| Formula | Symmetry | System | Theory | Remark | Result | lab value |
|---|---|---|---|---|---|---|
| sphalerite (zinc sulfide) | - | - | PET-OMAD, harmonic, on a structure that the potential relaxed and DFT didn't | without LO-TO splitting | highest-frequency Γ mode without LO–TO splitting 278 cm-1 | highest zone-centre phonon = 277 cm⁻¹ (Raman scattering at room temperature) |
| jeppeite (potassium hexatitanate) | C2/m | - | HSE06 | - | computed Eg 4.55 eV | band gap = 3.5 eV (powder) |
| Cr2GaC (chromium gallium carbide) | P63/mmc | - | PBE | in its own antiferromagnetic order | net magnetic moment μ 0.00 Bohr magnetons per atom | - |
| Na2ZnGe2Se6 | I4/mcm | on the r2SCAN+rVV10 structure | G0W0 from r2SCAN, plus r2SCAN's shift by spin-orbit coupling | - | computed direct gap Eg^dir 2.94 eV | - |
| beta-BiKSe2 | - | - | r2SCANh | - | ΔEf -0.92 eV atom⁻¹ | - |
| portlandite calcium hydroxide | - | - | LDA | - | top Γ-point phonon frequency ν_max with the long-range dipole-dipole (LO-TO) correction 3651 cm-1 | - |
| BN (boron nitride) | F-43m | - | B3LYP | of the electrons alone, at long wavelengths | refraction index 2.08; refractive index anisotropy (Δn) 0.000 | refractive index = 2.117 (zincblende, nominally at 540-590 nm); BN (hexagonal layered (hBN), P63/mmc): size of the birefringence = 0.9 (single crystal, at 250 nm, optically negative, imaging spectroscopic ellipsometry) |
| TbPO4 (terbium phosphate) | I41/amd | - | BEEF-vdW | without LO-TO splitting | highest-frequency Γ mode without LO–TO splitting 1005 cm-1 | highest zone-centre phonon = 1048 cm⁻¹ (295 K, micro-Raman) |
| Ba(IO3)2·H2O | C2/c | - | LAK | - | unit-cell parameter a 13.243 angstrom; b-axis lattice constant 8.081 angstrom; cell parameter along the c axis 9.003 angstrom; β angle 130.68 ° | b = 7.981 Å (single crystal, 295 K, single-crystal X-ray diffraction, on the paper's own axes) |
| cubic cadmium telluride | - | on the r2SCAN+rVV10 structure | PBEsol | on the structure from r²SCAN+rVV10, of the electrons alone, at long wavelengths | refraction index 3.02; refractive index anisotropy (Δn) 0.000 | refractive index = 2.7 (mid-IR optics) |
| alpha-cadmium phosphide | P42/nmc | - | r2SCAN+D3 | - | volume 23.4 Å^3/atom | Cd3P2 (Pn-3m): volume = 22.25 Å³/atom (diffraction) |
| rock salt cobalt(II) oxide | - | - | r2SCAN | - | ΔEf -1.08 eV atom⁻¹ | formation enthalpy = -239.3 kJ/mol (cubic, 298 K) |